rVV10 gives GeBiGa3Te7 in P3m1 (biaxial ε_∥ = +0.75%, (0001) plane) (remark: doubtful: the average over energy may be far from the value at the Fermi level itself, and can even change the other way) a DOS within ~0.4 eV of E_F of 0.468 states/eV per atom. Experiment gives WSSe (alloy, P63/mmc) an optical gap of 1.77 eV (1 layer, micro-photoluminescence peak). MS2 predicts that WSSe in P-3m1 (-1.5% uniaxial deformation along [11-20]) has a calculated direct band gap of 1.837 eV. optB88-vdW gives PdBrCl in Cc (+2% uniaxial strain along [100], other dimensions held) a calculated direct band gap of 1.050 eV. PBEsol predicts that FePtPdNi in P2/m (+3% uniaxial deformation along [100]) has a cell length a of 4.645 angstrom, a b-axis length of 2.660 angstrom, a c-axis lattice parameter of 4.531 angstrom, a D_calc of 13.02 g/cm^3, an avg. NN distance r_NN of 2.627 angstrom and a shortest Ni nearest-neighbour distance of 2.627 angstrom. PET-MAD-S 1.6 (machine-learned potential) predicts that SnSi4CGe4 in R3m has a bulk elastic modulus of 81 GPa. LDA predicts that TiAs in Fm-3m has a bulk elastic modulus of 136 GPa. PBE gives CaV2As2 in P-3m1 (biaxial ε_∥ = +0.75%, (0001) plane) a cell length a of 3.974 angstrom, a c-axis lattice parameter of 7.273 angstrom, a D_calc of 4.872 g/cm^3, an avg. NN distance r_NN of 2.587 angstrom, a shortest Ca nearest-neighbour distance of 2.974 angstrom and a maximum first-shell bond length around calcium of 2.974 angstrom. PET-OMat-S (machine-learned potential) predicts that Mg2Re2O7 in Fd-3m has a volume per atom of 12 Å³/atom. PBE+D3(BJ) predicts that In3GaSe3S in P3m1 (biaxial ε_∥ = +0.8%, (0001) plane) has a volume per atom of 27 Å³/atom. MACE-MPA-0+D3(BJ) (machine-learned potential) predicts that beta-Y2Si2O7 (biaxial ε_∥ = -0.8%, (100) plane) has an elastic strain energy of 0.942 meV per atom and a half-trace of the in-plane stress tensor (compression negative) of -1.434 GPa. PET-OMAD-S (machine-learned potential) gives WS3 in Imma a volume per atom of 19 Å³/atom. PBEsol gives NaMnO2 in P2/c (-2.4% biaxial strain in the (010) plane) (remark: doubtful) an average electron effective mass of 1.89 m_0. r²SCAN+D3(BJ) predicts that CdHgBr4 in P-4m2 (biaxially strained by +1.5% in the (001) plane, cell otherwise fixed) has a calculated direct band gap of 2.169 eV. PET-OMAD-S (machine-learned potential) gives Ag6InSi in P4/mmm a lowest ω_opt(Γ) (< 0 if imaginary) of 66.80 cm⁻¹. LDA predicts that HfZrI4Cl4 in P2 has a calculated energy gap of 1.8 eV. PET-OMat-S (machine-learned potential) gives Sn2CSi5 in Cmm2 a bulk elastic modulus of 81 GPa.